First-principles data

## orthorhombic Mg<sub>2</sub>SO (Cmmm), [010]–[100] shear strain: +1.8%
r2SCAN+D3(BJ)-ATM results
static dielectric constant κ: 6

## orthorhombic ordered In<sub>0.2</sub>Ga<sub>0.2</sub>Al<sub>0.6</sub>P (Imm2), biaxially strained by -1% in the (001) plane
HSE06 results
calculated minimum direct band gap: 2.327 eV

## trigonal YBiO<sub>2</sub>S (P3m1)
PET-OMAD-S (machine-learned potential) results
remark: without LO-TO splitting
top zone-centre optical mode: 439 cm-1

## tetragonal ZnSc<sub>2</sub>Zr (P4/mmm)
SOGGA results
density of states within about 0.2 eV of the Fermi energy: 1.048 states/eV per atom
mean carrier speed at the Fermi energy: 2.256 10⁵ m/s

## KTaF6 (Fm-3m)
HSE06 results
calculated band-gap energy: 8.7 eV

## rhombohedral B<sub>7</sub>NP<sub>6</sub> (R3)
rVV10 results
calculated band-gap energy: 1.7 eV

## cubic RhCu<sub>2</sub> (Fd-3m)
HSE06 results
density of states within about 0.2 eV of the Fermi energy: 0.459 states/eV per atom
spin polarisation in the vicinity of the Fermi level: -49.09 %
highest spin moment of any atom: 0.934 μB

## tetragonal AgInSnS<sub>4</sub> (I-4)
DD-r2SCANH results
calculated band-gap energy: 2.6 eV

## defect chalcopyrite zinc aluminum selenide
GGA-PBEsol results
lowest zone-center optical phonon frequency (negative if imaginary): 79.69 cm-1
κ<sub>l</sub>,avg (300 K): 7.444 W/(m·K)
lattice contribution to the thermal conductivity normal to the c axis at 300 K: 7.080 W/(m·K)
lattice thermal conductivity parallel to c (300 K): 8.174 W/(m·K)
directionally averaged lattice thermal conductivity at 300 K without isotope scattering: 7.695 W/(m·K)

## trigonal Ge<sub>5</sub>Si (P3m1)
HSE06 results
calculated minimum direct band gap: 1.145 eV

## trigonal Hf<sub>2</sub>Sn<sub>3</sub>S<sub>10</sub> (P-3m1)
rVV10 results
remark: without LO-TO splitting
top zone-centre optical mode: 337 cm-1

## rhombohedral BeMg<sub>3</sub>S<sub>2</sub>Te<sub>2</sub> (R3m)
SCAN results
calculated minimum direct band gap: 2.065 eV

## tetragonal CuCd<sub>2</sub>GaSe<sub>4</sub> (I-4), -3.6% biaxial strain parallel to (110), zero out-of-plane strain
HSE06 results
remark: without LO-TO splitting
top zone-centre optical mode: 271 cm-1

## orthorhombic SnSTe (I2<sub>1</sub>2<sub>1</sub>2<sub>1</sub>), -3% [100] uniaxial strain
GGA-PBEsol results
remark: without LO-TO splitting
top zone-centre optical mode: 314 cm-1

## monoclinic Ba<sub>4</sub>SeS<sub>3</sub>I<sub>4</sub> (C2)
GGA-PBEsol results
remark: doubtful
hole effective mass (harmonic mean over directions): 1.387 m_e

## orthorhombic PdAg<sub>5</sub> (Cmmm)
r²SCAN results
density of states within about 0.2 eV of the Fermi energy: 0.241 states/eV per atom

## tetragonal AgY<sub>2</sub>Sc (P4/mmm)
GGA-PBEsol results
density of states within about 0.2 eV of the Fermi energy: 1.450 states/eV per atom
mean carrier speed at the Fermi energy: 2.320 10⁵ m/s
Hill shear modulus: 23.34 GPa
Hill-averaged Young's modulus: 61.57 GPa
C<sub>11</sub>: 94.34 GPa
C<sub>12</sub>: 27.65 GPa

## In2SnGeTe6 (P31m)
LDA results
mixing enthalpy with respect to P-31m InGeTe<sub>3</sub> and P-31m InSnTe<sub>3</sub>: 3.551 meV atom⁻¹

## trigonal KNaAsH (P3m1)
vdW-DF2 results
hole effective mass (harmonic mean over directions): 0.872 m_e
Hill shear modulus: 7.08 GPa
Hill-averaged Young's modulus: 18.46 GPa
C<sub>11</sub>: 37.99 GPa
C<sub>12</sub>: 14.47 GPa

## trigonal CsLiGeF<sub>6</sub> (P312)
r²SCAN results
lowest zone-center optical phonon frequency (negative if imaginary): 50.44 cm-1
direction-averaged optical dielectric constant: 1.932
directionally averaged long-wavelength refractive index: 1.390
double refraction (n<sub>e</sub> − n<sub>o</sub>): 0.011

## trigonal ordered Sn<sub>0.5</sub>Ge<sub>0.5</sub> (P3m1)
r²SCAN results
a: 4.320 Å
lattice parameter c: 14.25 Å
ρ: 5.517 g/cc
average nearest-neighbor distance ⟨d<sub>NN</sub>⟩: 2.608 Å
shortest bond length from Ge to its first coordination sphere: 2.478 Å
maximum first-shell Ge–neighbour separation r<sub>max</sub>: 2.664 Å

## tetragonal ZnSe (zinc selenide) (I4/m)
r²SCAN results
static dielectric constant κ: 8
experiment: ZnSe (zincblende, F-43m): static permittivity 9.2

## orthorhombic B<sub>3</sub>NP<sub>2</sub> (Imm2), under uniaxial strain of +3.6% in the [001] direction, other dimensions fixed
GFN1-xTB (tight binding) results
calculated minimum direct band gap: 2.180 eV

## hexagonal MgTi<sub>5</sub> (P-6m2), at 15 GPa
HSE06 results
remark: without LO-TO splitting
top zone-centre optical mode: 347 cm-1

## Ba2LaNbO6 (R-3), -0.8% biaxial strain in the (0001) plane
MACE-MPA-0 (machine-learned potential) results
average volume per atom: 17 Å³ per atom
experiment: unstrained Ba2LaNbO6 (C2/m): volume 16.10 Å³/atom (diffraction)

## monoclinic ordered Hf<sub>0.5</sub>Zr<sub>0.5</sub>S<sub>1.5</sub>Se<sub>0.5</sub> (Cm)
r2SCAN+D3(BJ) results
lowest zone-center optical phonon frequency (negative if imaginary): 63.31 cm-1

## ZrTaFe2 (P4/mmm), on the lattice of ZrTaRu2
HSE06 results
remark: doubtful; without LO-TO splitting
top zone-centre optical mode: 205 cm-1

## NiAu2CuSn2 (Immm), +0.75% uniaxial strain along [001]
AM05 results
density of states within about 0.2 eV of the Fermi energy: 0.436 states/eV per atom

## orthorhombic Cu<sub>3</sub>TaS<sub>2</sub>Te<sub>2</sub> (Cmm2), at 6 GPa
HSE06 results
calculated minimum direct band gap: 2.107 eV

## cubic SrYAl<sub>4</sub> (F-43m), biaxially strained by -0.5% in the (110) plane
OFR2 results
average volume per atom: 21 Å³ per atom

## rhombohedral SnHgS<sub>2</sub> (R3m)
PET-OMAD-S (machine-learned potential) results
remark: without LO-TO splitting
top zone-centre optical mode: 295 cm-1

## tetragonal ordered Hf<sub>0.5</sub>Ti<sub>0.5</sub>N (I4<sub>1</sub>/amd)
r²SCAN results
phonon-induced electrical resistivity parallel to the basal plane at 300 K: 25.03 μΩ·cm
phonon-limited electrical resistivity ρ<sub>c</sub> at 300 K: 32.95 μΩ·cm
e-ph coupling constant: 1.023
average distance an electron travels between collisions at 300 K: 2.731 nm